According to PBEsol, KRbMn2F6 in Fm-3m (+1.5% isotropic strain within the (001) plane) has a maximum spin magnetic moment on a single atom of 4.855 μB.
According to HSE06, MnO2 in Fm-3m has a maximum spin magnetic moment on a single atom of 3.812 μB. Experimentally, MnO2 (P42/mnm) has an ordered moment of 2.34 μB (for Mn).
At the PBE+D3(BJ) level, NdOI in P4/nmm (under an applied pressure of 2 GPa) shows a maximum spin magnetic moment on a single atom of 2.870 μB.
According to r2SCAN, CoTi3O7 in R-3 has a maximum spin magnetic moment on a single atom of 2.650 μB.
At the SCAN level, LaCrTeO6 in P-31c shows a maximum spin magnetic moment on a single atom of 2.800 μB.
According to LDA, Cr2S3 in R-3 (uniaxial strain ∥ [0001]: +2.4%, transverse dimensions constant) has a maximum spin magnetic moment on a single atom of 2.084 μB, a strain energy Es of 3.245 meV/atom and a uniaxial normal stress (compression negative) of 2.873 GPa. In the lab, unstrained Cr2S3 (β, R-3) shows an ordered moment of 1.72 μB (for Cr, 4.2 K, Cr I site).
At the r2SCAN level, Rb3MgCo2F9 in P4/mmm shows a maximum spin magnetic moment on a single atom of 2.770 μB.
According to HSE03, LiMnSnO4 in Pmc2_1 (ferromagnetic) has a maximum spin magnetic moment on a single atom of 3.774 μB.
At the HSE06 level, Mn2SSe in C2/m shows a maximum spin magnetic moment on a single atom of 4.387 μB.
At the PBEsol+U level, CaMnF4 in I4/mcm (+1.2% isotropic strain within the (001) plane) shows a maximum spin magnetic moment on a single atom of 4.737 μB.
At the PBE+U level, CaFe2GeO6 in C2 shows a maximum spin magnetic moment on a single atom of 4.310 μB.
According to AM05, Li2MnV3O8 in R3m (at 2 GPa, started as R3) has a maximum spin magnetic moment on a single atom of 4.125 μB and a relative enthalpy ΔH vs. the R3m polymorph of 0.00 meV/atom.
At the PBE level, BaCo6As4 in P-6m2 shows a maximum spin magnetic moment on a single atom of 0.030 μB.
At the PBE level, LiCuMn2O4 in P-1 shows a maximum spin magnetic moment on a single atom of 3.656 μB.
At the PBEsol level, MgMn2Se3 in Cmcm (+3% isotropic strain within the (001) plane) shows a maximum spin magnetic moment on a single atom of 4.573 μB.
At the PBE level, normal spinel MnGa2O4 shows a maximum spin magnetic moment on a single atom of 3.910 μB. Measurements on it find an ordered moment of 3.6 μB (cubic, for Mn, 4.2 K).
At the r2SCAN level, BaNiFeF7 in C2 shows a maximum spin magnetic moment on a single atom of 4.260 μB.
At the r2SCAN level, SrMnSb2 in I-4m2 (at 8 GPa) shows a maximum spin magnetic moment on a single atom of 3.957 μB. Measurements on SrMnSb2 (orthorhombic Pnma) at ambient pressure find an ordered moment of 4 μB (single crystal, for Mn, 80 K, single-crystal neutron diffraction).
At the r²SCAN+rVV10 level, Bi2FeAlO6 in Pmm2 (remark: not the ground state) shows a maximum spin magnetic moment on a single atom of 4.054 μB.
According to PBE, Ba3Ni4Si16 in I4/mmm has a maximum spin magnetic moment on a single atom of 0.000 μB.
At the LDA level, Fe2SiO4 in Fmm2 (+4.5% shear strain between [010] and [100]) shows a maximum spin magnetic moment on a single atom of 3.240 μB, a strain energy Es of -5.112 meV/atom and a shear stress τ of 0.078 GPa. As measured, unstrained Fe2SiO4 (Pnma) has an ordered moment of 4 μB (for Fe, 4.2 K, Fe II site).
At the PBE level, Fe2Co2PtNi in P4mm (+1.2% biaxial strain in the (001) plane) shows a maximum spin magnetic moment on a single atom of 2.807 μB, a strain energy Es of 1.717 meV/atom and a mean in-plane stress σ∥ (positive = tensile) of 1.994 GPa.
According to PBE, MgMnO2 in R3m has a maximum spin magnetic moment on a single atom of 4.397 μB.
According to PBEsol+U, a 2D sheet of NiO8Cl2 (in-plane strain: +1%, biaxial) has a maximum spin magnetic moment on a single atom of 1.726 μB, a strain energy Es of 0.603 meV/atom and a mean in-plane 2D stress (positive = tensile) of 0.513 N/m.